{"formula": "Ba2Ti3Ir4O18", "sg": "P21/c, monoclinic", "xc": "r2SCAN", "theoretical band gap with spin-orbit coupling [eV]": 0.34}
{"formula": "Li3SmBi2S6", "sg": "C2/m, monoclinic", "xc": "HSE06", "remark": "4f levels left out", "theoretical band gap with spin-orbit coupling [eV]": 2.02, "theoretical least direct gap with spin-orbit coupling [eV]": 2.36}
{"formula": "TaSe4Cl6", "sg": "P-1, triclinic", "xc": "HSE06", "theoretical band gap with spin-orbit coupling [eV]": 1.09}
{"formula": "Cu2CrSe4", "sg": "I-42m, tetragonal", "xc": "GW (G0W0 from HSE06)", "theoretical band gap with spin-orbit coupling [eV]": 0.73}
{"formula": "TbBiCl6", "sg": "C2, monoclinic", "xc": "HSE06", "remark": "4f levels left out", "theoretical band gap with spin-orbit coupling [eV]": 3.90, "theoretical least direct gap with spin-orbit coupling [eV]": 3.96}
{"formula": "Li2CuNpSe4", "sg": "P2/m", "xc": "r2SCAN", "theoretical band gap with spin-orbit coupling [eV]": 0.00}
{"formula": "Tl6MoBr12", "sg": "P-1, triclinic", "xc": "r2SCAN+rVV10", "theoretical band gap with spin-orbit coupling [eV]": 0.00}
{"formula": "K2HoBiS4", "sg": "P2/m, monoclinic", "xc": "HSE06", "remark": "4f levels left out", "theoretical band gap with spin-orbit coupling [eV]": 2.31, "theoretical least direct gap with spin-orbit coupling [eV]": 2.41}
{"formula": "Tl3CrPu2Se6", "sg": "C2/m, monoclinic", "xc": "r2SCAN+rVV10", "theoretical band gap with spin-orbit coupling [eV]": 0.09}
{"formula": "CaCuPuSe3", "sg": "Cmcm", "xc": "r2SCAN", "theoretical band gap with spin-orbit coupling [eV]": 0.49}
{"formula": "TlPbDyBr6", "sg": "P-31c, trigonal", "xc": "HSE06", "remark": "4f levels left out", "theoretical band gap with spin-orbit coupling [eV]": 3.59, "theoretical least direct gap with spin-orbit coupling [eV]": 3.59}
{"formula": "Cs2CeNp2Se6", "sg": "C2/m, monoclinic", "xc": "r2SCAN+rVV10", "theoretical band gap with spin-orbit coupling [eV]": 0.17}
{"formula": "cadmium germanium nitride", "sg": "Pna21, orthorhombic", "xc": "GW (G0W0 from r2SCAN)", "theoretical band gap with spin-orbit coupling [eV]": 2.39}
{"formula": "KLiPu2S4", "sg": "Cmcm, orthorhombic", "xc": "r2SCAN", "theoretical band gap with spin-orbit coupling [eV]": 0.15}
{"formula": "CsTlIrF6", "sg": "P312, trigonal", "xc": "r2SCAN", "theoretical band gap with spin-orbit coupling [eV]": 0.69}
{"formula": "CaIrO3", "sg": "R-3", "xc": "r2SCAN", "theoretical band gap with spin-orbit coupling [eV]": 0.15, "experimental value": "CaIrO3 (post-perovskite, Cmcm): band gap 0.34 eV (resistivity)"}